DFT results

- YAuOS (Cmme): PBEsol mean atomic volume 17.1 Å^3/atom
- C32H34N2O2S2 (P-1), pressure: 3 GPa: r²SCAN+rVV10 mean atomic volume 7.7 Å^3/atom [measured: C32H34N2O2S2 (P-1) at ambient pressure: volume = 9.44 Å³/atom (173 K, diffraction)]
- Sc3As2Se (P63/mmc), -1.5% uniaxial strain along [0001]: PBEsol mean atomic volume 19.8 Å^3/atom
- Sr2Sb3AsP2 (P1): PET-OMat-S (machine-learned potential) mean atomic volume 29.2 Å^3/atom
- RbZn2Cl5 (C2): SOGGA mean atomic volume 27.2 Å^3/atom
- MoTlO4 (Cmmm): MACE-MPA-0 (machine-learned potential) mean atomic volume 13.5 Å^3/atom
- Zr2FeSi3 (P63/mmc): HSE06 mean atomic volume 14.4 Å^3/atom
- Mo2Re2S5TeSe2 (Pm), +0.5% uniaxial deformation along [100]: rVV10 mean atomic volume 20.1 Å^3/atom
- Ba2AgCu4Sb3 (P-4m2): r2SCAN mean atomic volume 22.9 Å^3/atom
- Ni2Ge3Si (Aem2): r2SCAN mean atomic volume 14.3 Å^3/atom
- 3R-InSe, biaxially strained by -1.2% in the (10-10) plane: rev-vdW-DF2 mean atomic volume 29.3 Å^3/atom
- Sc2Cu2Al2InSn (Cmmm), biaxially strained by +0.75% in the (100) plane: r2SCAN mean atomic volume 17.9 Å^3/atom
- GeSi4C5 (Cm): PBEsol mean atomic volume 10.6 Å^3/atom
- Pd6MnNiS8 (P2/m), +0.5% uniaxial deformation along [100]: PET-OMat-S (machine-learned potential) mean atomic volume 17.4 Å^3/atom
- CsCl-type TiPd, pressure: 5 GPa: PBEsol mean atomic volume 15.0 Å^3/atom [measured: TiPd (Pm-3m) at ambient pressure: volume = 16.08 Å³/atom (diffraction)]
- PbCdF4 (P4/mmm): HSE06 mean atomic volume 15.3 Å^3/atom